First-principles data

Formula, Space group, Case, Method, Remark, Result, lab value
rhombohedral TaNb₃N₄, #166, at 7.5 gigapascals, r²SCAN, -, dilatation ΔV/V -2.166 %, -
rhombohedral KNbO₃, #160, -, SCAN, doubtful, directional harmonic mean hole mass ⟨1/mh*⟩⁻¹ 1.665 mₑ, -
trigonal NbS₂, #164, +3% isotropic strain within the (0001) plane, optB88-vdW, -, density of states N(E) averaged over approximately EF ± 0.2 eV 0.748 states/eV per atom; average vF 3.760 10⁵ m/s; strain energy 19.95 meV atom⁻¹; mean in-plane normal stress in the tension-positive convention 4.981 GPa, -
trigonal Mo₂S₃Se, #156, -, r²SCAN, -, directional harmonic mean hole mass ⟨1/mh*⟩⁻¹ 0.735 mₑ, -
ferroelectric LiNbO₃, #161, relaxed from the Cc phase, HSE06@PBE, -, calculated lowest direct bandgap 5.483 eV, "smallest direct gap 3.8 eV (single crystal, optical absorption)"
tetragonal Gd₂NiGa₁₂, #125, -, PBE+U, -, a-axis length 6.030 Å; c-axis lattice parameter 15.47 Å, -
trigonal GaBNAs, #156, -, rev-vdW-DF2, -, a-axis length 3.178 Å; c-axis lattice parameter 19.70 Å; density 4.901 g/cc; ⟨dNN⟩ 1.952 Å, -
monoclinic C₇Si₅, #5, -, GFN1-xTB (tight binding), without LO-TO splitting, maximum zone-center phonon frequency (no LO-TO splitting) 916 cm⁻¹, -
tetragonal NaLaTa₂O₆, #123, -, SevenNet-l3i5 (machine-learned potential), -, bulk modulus 187 GPa, -
monoclinic Li₂BeSiO₄, #7, -, CHGNet 0.3.0+D3(BJ) (machine-learned potential), -, cell volume per atom 8.8 Å3/atom, volume 8.88 Å³/atom (diffraction)
hexagonal TiN, #194, -, MEAM (force field), -, cell volume per atom 9.7 Å3/atom, TiN (Fm-3m): volume 9.49 Å³/atom (diffraction)
IrCo5, Amm2, -2% biaxial strain in the (100) plane, PBE, -, maximum distance from Co to its first-shell neighbors 2.567 Å; εzz (z normal to the (100) plane) 1.262 %, -
hcp Rh, -, [0001] axis strained uniaxially by +0.5%, PET-OMAD-S (machine-learned potential), -, cell volume per atom 13.5 Å3/atom, unstrained Rh (Fm-3m): volume 13.75 Å³/atom (diffraction)
tetragonal Al₃PSb₂, #139, -, PBE, -, density 4.568 g/cc; ⟨dNN⟩ 2.605 Å; a-axis length 3.895 Å; c-axis lattice parameter 17.04 Å; average Al-site bond length (6 nearest neighbors) 2.801 Å, -
tetragonal CaAl₂, #139, -, MS2, -, density of states N(E) averaged over approximately EF ± 0.2 eV 0.402 states/eV per atom, -
orthorhombic BaTiO₂S, #25, -0.8% isotropic strain within the (010) plane, PBEsol, -, cell volume per atom 17.1 Å3/atom, -
trigonal Ta₃Hf₃C₂N, #143, -, r²SCAN, -, density of states N(E) averaged over approximately EF ± 0.2 eV 0.571 states/eV per atom, -
FeNi2Zn, Pmmm, -, r²SCAN, -, net magnetization 1.00 μ_B/atom, -
GeSi5, I-4m2, -2.25% biaxial strain in the (001) plane, PBE, -, a-axis length 3.817 Å; c-axis lattice parameter 16.82 Å; density 2.888 g/cc; ⟨dNN⟩ 2.360 Å; smallest first-neighbour distance of silicon 2.353 Å; maximum distance from Si to its first-shell neighbors 2.394 Å, -
layered LiNbO₂, -, +3% isotropic strain within the (0001) plane, PBEsol, -, directional harmonic mean hole mass ⟨1/mh*⟩⁻¹ 0.562 mₑ; strain energy 26.57 meV atom⁻¹; mean in-plane normal stress in the tension-positive convention 14.82 GPa, -
hexagonal WC, P-6m2, -, PBE, without LO-TO splitting, maximum zone-center phonon frequency (no LO-TO splitting) 610 cm⁻¹, -
TiSi, Cmmm, -1% uniaxial strain along [010], PBE, -, cell volume per atom 14.6 Å3/atom, -
tetragonal Rb₂Mg₂SbBi, #99, [001] axis strained uniaxially by +2%, PBE, -, mean transverse normal strain -0.371 %, -
AlTaO4, P2/c, -, GW (G0W0 from PBE), -, calculated electronic band gap 5.41 eV, -